* ordered Zr₀.₅Ti₀.₅Si (space group Amm2, No. 38): DFT (r2SCAN) crystal density 4.973 g/cm^3, avg. NN distance r_NN 2.529 Å, lattice constant a 3.679 Å, b-axis length 3.662 Å, c-axis length 9.680 Å, shortest Ti nearest-neighbor distance 2.664 Å
* MoN2 (space group P63/mmc), +2.4% uniaxial strain along [1-100]: PBEsol on HSE06 bands + SOC hole mobility at room temperature averaged over x, y and z 5878 cm² V⁻¹ s⁻¹, hole mobility along the stress direction at room temperature 5608 cm² V⁻¹ s⁻¹, mean hole mobility transverse to the applied stress at room temperature 6013 cm² V⁻¹ s⁻¹
* Ta₂ZrSi₃C₆ (space group P3m1, No. 156): MACE-MPA-0 (machine-learned potential) atomic volume 12.8 A^3/atom
* ordered GaP₀.₅As₀.₂₅Sb₀.₂₅ (space group P4̄2m, No. 111), fixed In₄P₂AsSb cell: DFT (PBEsol) calculated band gap E_g 0.00 eV
* ordered V₂In₀.₅Ga₀.₅C (space group P6̄m2, No. 187): DFT-LDA mean density of states in a window of roughly ±0.2 eV centred on E_F 0.602 states/eV per atom
* NaKAuP (space group Ama2, No. 40): MACE-MPA-0 (machine-learned potential) lowest q = 0 optical phonon frequency ν_opt (minus sign if imaginary) 35.81 cm-1
* ordered NbSi₀.₇₅Ge₀.₂₅S (space group I4̄2m, No. 121): rVV10 mean density of states in a window of roughly ±0.4 eV centred on E_F 0.482 states/eV per atom
* RbMgAsBr₅Cl (space group P1, No. 1): PET-OMat-S (machine-learned potential) atomic volume 35.5 A^3/atom
* NaRhS₂ (space group P3̄m1, No. 164): DFT (r2SCAN) directionally averaged hole effective mass (harmonic mean) 1.338 m_0
* Sc3As2S (space group P-3m1), +3.6% biaxial strain in the (0001) plane, other dimensions held: hybrid DFT (HSE06) calculated band gap E_g 0.00 eV
* CaNi₃B (space group P4mm, No. 99), fixed CaPt₃B cell: SevenNet-l3i5 (machine-learned potential) (remark: doubtful: a control may not isolate what it is meant to, or may not be quite as described) lowest q = 0 optical phonon frequency ν_opt (minus sign if imaginary) 49.24 cm-1
* 3R-silver indium oxide, ε_[11̄00] = +2.4%, uniaxial: rMS-RPBEl energy relative to the unstrained structure 2.897 meV atom⁻¹, stress along the uniaxial loading direction (positive for tension) 2.786 GPa
* CaS₃ (calcium trisulfide) (space group P4̄2₁m, No. 113): DFT (PBEsol) m_e* 0.51 m_0
* BaTiNb₂O₈ (space group P3̄m1, No. 164), ε_[112̄0] = -3%, uniaxial: DFT (PBEsol) atomic volume 16.5 A^3/atom
* CsKLi₂ZrSe₄ (space group P2, No. 3), ε = -3% along [100], all other strain components zero: DFT (r2SCAN) (remark: without LO-TO splitting) ω_max(Γ) 434 cm-1
* ZrMn₂ (space group I4/mmm, No. 139): DFT (PBEsol) mean density of states in a window of roughly ±0.2 eV centred on E_F 1.116 states/eV per atom, mean Fermi speed 3.110 10⁵ m/s
* CrSn₄ (space group Im3̄m, No. 229), fixed CrAl₄ cell: hybrid DFT (HSE06) (remark: without LO-TO splitting) ω_max(Γ) 448 cm-1
* BaAg₂GeSSe₃ (space group P1, No. 1), ε = +2% along [100], all other strain components zero: CAM-B3LYP calculated band gap E_g 3.76 eV
* Heusler MnCo₂Si, biaxially strained by +1.5% in the (110) plane: v2-sregTM magnetic moment 1.25 Bohr magnetons per atom [experiment: unstrained MnCo2Si (L2_1 Heusler, Fm-3m): saturation moment per atom = 1.242 μB (5 K, SQUID magnetometry)]
* In2IBr (space group C2/m): WC atomic volume 38.2 A^3/atom
* MgS (space group P63mc), at 10 GPa: DFT (PBEsol) (remark: without LO-TO splitting) ω_max(Γ) 480 cm-1 [experiment: MgS (Fm-3m) at ambient pressure: highest zone-centre phonon = 240 cm⁻¹ (infrared spectroscopy)]
* Sr₂CdB₂O₆ (space group C2/m, No. 12): hybrid DFT (HSE06) highest phonon frequency at q = 0 for the cell used in the calculation 1290 cm-1
* PtNi (space group R3̄m, No. 166): AM05 calculated band gap E_g 0.00 eV [experiment: Pt0.5Ni0.5 (alloy, disordered fcc, Fm-3m): band gap = 0 eV (a metal, no gap)]
* IrIn₆ (space group P4/mmm, No. 123): MACE-MPA-0 (machine-learned potential) lowest q = 0 optical phonon frequency ν_opt (minus sign if imaginary) 23.74 cm-1